First-principles data

| Compound | Symmetry | Case | experiment | Method | Remark | Result |
|---|---|---|---|---|---|---|
| VTaO4 | I-4m2, #119 | (100)-oriented surface, 5.8 Å thick film | - | GGA-PBEsol | - | net magnetic moment 0.3 μB per atom |
| GaSe | - | Se_Ga (q = 0) in a sheet, 36-atom simulation cell | - | GGA-PBEsol | - | net spin moment of the cell 1 μB; largest spin moment on one atom 0.167 μB |
| Sb2STe2 | C2/m, #12 | (010)-oriented surface, 6.2 Å thick film | - | GGA-PBE | - | surface energy 0.3 J/m² |
| Cr2MoWN4 | Fmm2, #42 | - | - | PET-OMat-S (machine-learned potential) | - | transverse speed of sound in a polycrystal 3.822 km/s; elastic Debye temperature 606.4 K |
| TiO2(B) | - | (100)-oriented surface, 11.5 Å thick film | TiO2 (TiO2 (B), C2/m): band gap = 3.0 eV (n-type) | DFT-LDA | - | calculated band gap 2.8 eV |
| Al2PAs | Pmn21, #31 | - | - | HSEsol | - | calculated band gap 2.0 eV |
| scheelite SrWO4 | I41/a, #88 | - | formation enthalpy = -2.84 eV/atom (298 K) | GGA-PBEsol | - | formation energy -2.7 eV per atom |
| PdAu | P2/m, #10 | (001)-oriented surface, 11.5 Å thick film | - | EAM (force field) | - | surface energy 1.2 J/m² |
| MgLaGa | P31m, #157 | Li_Mg, 1 out of 9 | - | r²SCAN | - | density of states within about 0.4 eV of the Fermi level 0.421 states/eV per atom |
| YSc2InN4 | I-4m2, #119 | (100)-oriented surface, 6.9 Å thick film | - | GGA-PBEsol | - | electron affinity 2.9 eV |
| TiMo2ReS8 | Pmm2, #25 | V_S (q = 0) (next to 1 Mo and 2 Ti), 24-atom supercell, referenced to the pure elements | - | r²SCAN | doubtful: it includes the strain energy of another functional's geometry | formation energy 2.1 eV |
| B2 LuAu | Pm-3m, #221 | (110)-oriented surface, 20.0 Å thick film | - | r²SCAN | doubtful: it includes the strain energy of another functional's geometry | surface energy 1.2 J/m² |
| TlGa3Ge4Te4 | P1, #1 | Ga_i (q = 0), 24-atom simulation cell | - | DFT-LDA | - | calculated gap between filled and empty levels 0.000 eV |
| HfTi6N7 | P-1, #2 | Hf_Ti (q = 0) (site 2 of 3), 28-atom simulation cell | - | GGA-PBE | - | density of states within about 0.4 eV of the Fermi level 0.399 states/eV per atom |
| hexagonal LiO | P63/mmc, #194 | Li_i (q = 0), 32-atom supercell, O-rich conditions | - | MACE-MPA-0 (machine-learned potential) | - | formation energy 2.2 eV |
| hcp Mg | P63/mmc, #194 | (0001)-oriented surface, 7.7 Å thick film | work function = 3.84 eV (hcp, (0001) face) | rSCAN | - | work function 4.0 eV |